{"compound": "Zr3Ti3Te4", "space_group": "Amm2", "system": "+1% uniaxial strain along [100]", "method": "HSE06+D3(BJ)", "remark": "doubtful", "DOS within ~0.2 eV of E_F [states/eV per atom]": 0.299}
{"compound": "trigonal InGeS3", "space_group": "P-31m", "method": "mTASK", "hole effective mass m_h* harmonically averaged over directions [m0]": 0.493}
{"compound": "MgZnHg4Se4Te2", "space_group": "Cm", "method": "r2SCAN", "distance from zinc to the closest atom in its first coordination shell [Å]": 2.437, "largest Zn–ligand distance in the first coordination shell [Å]": 2.637}
{"compound": "monoclinic wolframite-type cupric tungstate", "system": "+3% (010) biaxial strain", "method": "HSE06", "remark": "not the ground state", "magnetization M [μB/atom]": 0.17}
{"compound": "rhombohedral Ba2BiSbO6", "experiment": "volume = 15.66 Å³/atom (diffraction)", "method": "r2SCAN", "atomic volume [Å³/atom]": 15.7}
{"compound": "trigonal InGaTe", "space_group": "P3m1", "system": "uniaxial strain ε = +2% along [0001]", "method": "HSE06", "atomic volume [Å³/atom]": 28.4}
{"compound": "tetragonal ZrPdCu", "space_group": "I4mm", "method": "r2SCAN", "formation energy [eV/atom]": -0.51}
{"compound": "monoclinic lithium hexafluorotantalate (LiTaF6)", "space_group": "C2/m", "method": "PBEsol", "modulus of rigidity (Hill average) [GPa]": 13.04, "Young's modulus (Voigt–Reuss–Hill average) [GPa]": 28.01, "Voigt-Reuss-Hill Poisson ratio ν_VRH": 0.074, "polycrystalline longitudinal sound velocity [km s⁻¹]": 2.606, "shear sound speed (polycrystalline) [km s⁻¹]": 1.768}